Calculated properties

According to HSE, LuAl3C3 (space group Pbca) has a calculated Eg (direct) of 0.74 eV.

According to HSE, Au2O7Se2 (space group Pba2, #32) has a calculated Eg (direct) of 3.00 eV and a calculated energy gap including spin-orbit interaction of 3.04 eV.

At the HSE level, Al3BC3 (space group P63/mmc, #194) shows a calculated Eg (direct) of 3.23 eV.

At the r²SCAN level, BiK2Sn (space group P21/m, #11) shows a calculated Eg (direct) of 0.52 eV.

At the HSE level, Ti3SnO8 (space group P2) shows a calculated Eg (direct) of 4.17 eV and a calculated energy gap including spin-orbit interaction of 4.01 eV.

According to HSE, Na2O4PtZn (space group P2/c, #13) has a calculated Eg (direct) of 3.68 eV.

At the PBE0 level, Li2TiSiO5 (space group Pnma) shows a calculated Eg (direct) of 6.37 eV, a calculated density of 3.10 g cm⁻³ and an energy relative to competing phases of -14 meV atom⁻¹.

At the HSE level, ZnTe (space group F-43m) shows a calculated Eg (direct) of 2.24 eV and a calculated energy gap including spin-orbit interaction of 1.93 eV. As measured, it has a band gap of 2.26 eV and a band gap of 2.39 eV (2 K).

At the HSE level, Cd2Cl2P (space group P21/c, #14) shows a calculated Eg (direct) of 2.43 eV.

At the HSE level, In4P4SZn (space group R3m, #160) shows a calculated Eg (direct) of 1.38 eV.

According to HSE, aragonite-type barium carbonate has a calculated Eg (direct) of 6.28 eV, a calculated density of 4.25 g cm⁻³ and an energy relative to competing phases of -400 meV atom⁻¹. Experimentally, BaCO3 (Pnma) has a density of 4.3 g/cm³ (synthetic).

At the HSE level, LaHf2F11 (space group Ibam) shows a calculated Eg (direct) of 9.14 eV.

According to HSE06+D3, MgSeO3 (magnesium selenite) (space group Pnma, #62) has a calculated Eg (direct) of 5.99 eV, a calculated density of 4.57 g cm⁻³ and an energy relative to competing phases of 18 meV atom⁻¹.

At the PBE0 level, O4SnZr (space group P2/c, #13) shows a calculated Eg (direct) of 6.23 eV, a calculated energy gap including spin-orbit interaction of 6.07 eV, a calculated density of 6.25 g cm⁻³ and an energy relative to competing phases of 37 meV atom⁻¹.

At the r²SCAN level, AsP3Sn2Zn2 (space group C2, #5) shows a calculated Eg (direct) of 1.00 eV.

At the HSE level, La4MnOS6 (space group P63mc, #186) shows a calculated Eg (direct) of 3.30 eV.

At the HSE level, CuInSSe (space group Cc, #9) shows a calculated Eg (direct) of 1.08 eV, a calculated density of 5.19 g cm⁻³ and an energy relative to competing phases of 3 meV atom⁻¹. When CuInSSe (I-42d) is measured, the band gap is 1.25 eV (powder, diffuse reflectance).

According to HSE, BiIn3S6 (space group P21/m, #11) has a calculated Eg (direct) of 2.38 eV and a calculated energy gap including spin-orbit interaction of 1.97 eV.

According to HSE, CdGa4P4S (space group R3m, #160) has a calculated Eg (direct) of 2.31 eV, a calculated energy gap including spin-orbit interaction of 2.27 eV, a calculated density of 4.27 g cm⁻³ and an energy relative to competing phases of 22 meV atom⁻¹.

At the HSE level, Rb2WSe4 (rubidium tetraselenotungstate) (space group Pnma, #62) shows a calculated Eg (direct) of 2.00 eV.

According to HSE, Cl6Fe2Tl (space group C2/c, #15) has a calculated Eg (direct) of 1.44 eV.

According to HSE, Hf2O7Zn3 (space group Cmc21, #36) has a calculated Eg (direct) of 4.34 eV, a calculated density of 8.08 g cm⁻³ and an energy relative to competing phases of 107 meV atom⁻¹.

At the HSE level, YScO3 (yttrium scandate) (space group P63cm, #185) shows a calculated Eg (direct) of 4.87 eV.

At the r2SCAN+rVV10 level, Cd2MgTe4Zn (space group I-4, #82) shows a calculated Eg (direct) of 1.75 eV.

At the HSE level, RbTl(SO4)2 (space group R32) shows a calculated Eg (direct) of 3.95 eV.

At the r2SCAN+rVV10 level, Sb3Se6Y (space group P21/m, #11) (non-spin-polarized) shows a calculated Eg (direct) of 1.00 eV.

At the HSE level, AlCaO4Sm (space group I4mm, #107) (remark: 4f levels left out) shows a calculated Eg (direct) of 5.39 eV and a calculated energy gap including spin-orbit interaction of 4.83 eV.

At the HSE level, B3Ca4LiN6 (space group Im-3m, #229) shows a calculated Eg (direct) of 4.19 eV.

At the HSE level, Ga2MoO6 (space group P42/mnm) shows a calculated Eg (direct) of 2.10 eV, a calculated energy gap including spin-orbit interaction of 2.10 eV, a calculated density of 5.95 g cm⁻³ and an energy relative to competing phases of 123 meV atom⁻¹.

According to HSE, Lu2O5Ti (space group Cmcm, #63) has a calculated Eg (direct) of 4.95 eV, a calculated energy gap including spin-orbit interaction of 4.85 eV, a calculated density of 7.14 g cm⁻³ and an energy relative to competing phases of 61 meV atom⁻¹.

According to HSE, Gd3NSe3 (space group Pnma, #62) has a calculated Eg (direct) of 1.86 eV.

According to HSE, NaInCl4 (sodium tetrachloroindate) (space group C2/m, #12) has a calculated Eg (direct) of 4.61 eV and a calculated energy gap including spin-orbit interaction of 4.53 eV.